First-principles data

When the (110) surface of NbTaMo2 [Fm-3m] (6.8 Å film) is calculated with GGA-PBEsol, the average nearest-neighbor distance is 2.728 Å, the film thickness (nucleus to nucleus) is 4.427 Å and the minimum interatomic distance is 2.726 Å.
We ran GGA-PBEsol on SnSiO$_{4}$ [P2$_{1}$] and found that its formation energy per atom is -2.14 eV/atom.
When Al$_{2}$GaInN$_{4}$ [P-42m] ((001) biaxial strain, ε$_{∥}$ = +1%) is calculated with GGA-PBEsol, the cell parameter a is 4.607 Å and the length of lattice vector c is 4.492 Å.
When silver(I) oxide [P4$_{2}$/nnm] ((001) biaxial strain, ε$_{∥}$ = +1.5%) is calculated with GGA-PBEsol, the cell parameter a is 4.786 Å and the length of lattice vector c is 4.575 Å.
When Mo$_{2}$Ta$_{2}$O$_{11}$ [R-3m] is calculated with CHGNet 0.3.0+D3(BJ) (machine-learned potential), the volume per atom is 15.8 Å³ per atom.
When a (100)-oriented ZnPdSrSi$_{2}$ surface [I-4m2] (8.5-Å-thick slab) is calculated with GGA-PBE, the vacuum work function is 3.79 eV.
When a two-dimensional crystal of indium(I) chloride is calculated with HSE, the electron affinity χ is 2.17 eV.
When CdHgZn2Se2S2 [Pm] is calculated with GGA-PBEsol, the mean nearest-neighbour (NN) distance of sulfur for a coordination number of 4 is 2.445 Å and the mean nearest-neighbour (NN) distance of selenium for a coordination number of 4 is 2.533 Å.
In the lab, undoped SiO2 (phase not stated) shows a band gap of 9.0 eV (indirect). When an Al atom occupying a Si lattice site ($\mathrm{Al_{Si}}$) (site 3 of 4) in silicon dioxide [P1] (site fraction 1/16) is calculated with GGA-PBEsol, the theoretical max. energy gap near E$_{F}$ is 5.442 eV and the theoretical occupied-unoccupied gap is 0.095 eV.
We ran rev-vdW-DF2 on a neutral N interstitial ($\mathrm{N_{i}}$) in geversite (platinum diantimonide) (supercell of 24 atoms, under antimony-rich conditions) (remark: doubtful: it includes the strain energy of another functional's geometry) and found that its ΔE$_{f}$ is 3.82 eV.
When the (010) surface of Hf2TiCN2 [Imm2] (11.3 Å film) is calculated with PBE+rVV10L (remark: doubtful: it includes the strain energy of another functional's geometry), the E$_{surf}$ is 1.85 J m⁻².
When Zn$_{7}$HgTe$_{8}$ [Pm] is calculated with GGA-PBEsol, the formation energy per atom is -0.36 eV/atom.
When a (010)-oriented NbTaO$_{5}$ surface [P2$_{1}$/m] (5.8-Å-thick slab) is calculated with GGA-PBE, the average nearest-neighbor distance is 1.875 Å, the film thickness (nucleus to nucleus) is 5.158 Å and the minimum interatomic distance is 1.803 Å.
When a S atom occupying a Cl lattice site ($\mathrm{S_{Cl}}$) in NaCl-type cesium chloride (site fraction 1/16) is calculated with GGA-PBEsol, the substitutional energy is 3.52 eV.
We ran GGA-PBEsol on the (11-20) surface of MgHgSeTe [R3m] (6.7 Å film) and found that its average nearest-neighbor distance is 2.650 Å, its film thickness (nucleus to nucleus) is 5.157 Å and its minimum interatomic distance is 2.524 Å.
When a (010)-oriented cesium peroxide surface [Immm] (9.5-Å-thick slab) is calculated with GGA-PBEsol, the IP is 2.37 eV.
When Ga$_{3}$AlP$_{2}$As$_{2}$ [Pm] is calculated with HSE06@PBE, the theoretical E$_{g}$ is 1.94 eV.
We ran LDA on a (110)-oriented Heusler Co$_{2}$MnSb surface [Fm-3m] (4.2-Å-thick slab) and found that its vacuum work function is 4.26 eV.
We ran LDA on a (001)-oriented elemental silver surface (12.0-Å-thick slab) and found that its average nearest-neighbor distance is 2.810 Å, its film thickness (nucleus to nucleus) is 9.951 Å and its minimum interatomic distance is 2.801 Å.
When AlN (P63mc) is measured, the volume is 10.43 Å³/atom (diffraction). We ran GGA-PBE on aluminum nitride [F-43m] and found that its volume per atom is 10.7 Å³ per atom.
We ran r²SCAN on a neutral Mo vacancy in A15 Mo3Os [Pm-3n] (32-atom cell, Mo-rich) and found that its ΔE$_{f}$ is 2.47 eV.
When CsCl-type AlIr is calculated with GGA-PBE (remark: doubtful), the density of states within about 0.2 eV of the Fermi energy is 0.240 states/eV per atom.
We ran GGA-PBE on an I atom occupying a Te lattice site ($\mathrm{I_{Te}}$) in a sheet of Al$_{2}$TeSe (site fraction 1/9) and found that its theoretical max. energy gap near E$_{F}$ is 1.622 eV and its theoretical occupied-unoccupied gap is 0.000 eV.
We ran GGA-PBEsol on WNbSi$_{4}$ [Cmmm] and found that its density of states within about 0.2 eV of the Fermi energy is 0.256 states/eV per atom, its shear modulus (VRH average) is 167.4 GPa, its polycrystalline Young's modulus (Hill) is 396.0 GPa, its Poisson's ratio from the Hill-averaged bulk and shear moduli is 0.182, its longitudinal sound velocity v$_{l}$ (polycrystalline) is 7.453 km s⁻¹ and its speed of sound (shear waves, polycrystal) is 4.646 km s⁻¹.
We ran PBE+D3(BJ) on MoYSe$_{3}$ [P3m1] and found that its formation energy per atom is -0.79 eV/atom.
When B substituting for C (next to 4 Hf and 2 Ta) in HfTa2C3 [I4/mmm] (1 in 15) is calculated with MACE-MPA-0 (machine-learned potential), the substitutional energy is 0.74 eV.
We ran PBE+D3(BJ) on In$_{2}$TeSe [R3m] and found that its volume per atom is 32.1 Å³ per atom.
When a (0001)-oriented δ-Ni$_{2}$Al$_{3}$ surface [P-3m1] (9.8-Å-thick slab) is calculated with PBE+D2 (remark: doubtful: it includes the strain energy of another functional's geometry), the E$_{surf}$ is 2.09 J m⁻².
We ran GGA-PBEsol on AlAsN$_{2}$O [Cc] and found that its volume per atom is 13.7 Å³ per atom.
When a neutral vacancy on the Rh sublattice ($\mathrm{V_{Rh}}$) in RhMo [R-3m] (biaxially strained by -1% in the (0001) plane ({111} in cubic notation), cell of 32 atoms, molybdenum-rich conditions) is calculated with PBEsol+D3(BJ)-ATM, the ΔE$_{f}$ is 3.49 eV.
Measurements on InSe (layered, R3m) find an electron affinity of 4.45 eV (few layers). When a two-dimensional crystal of indium monoselenide [R3m] (2 layers thick) is calculated with PBE+D4, the electron affinity χ is 4.68 eV.
When a (11-20)-oriented Al$_{3}$GaInAs$_{5}$ surface [R3m] (6.2-Å-thick slab) is calculated with GGA-PBE, the theoretical E$_{g}$ is 0.40 eV.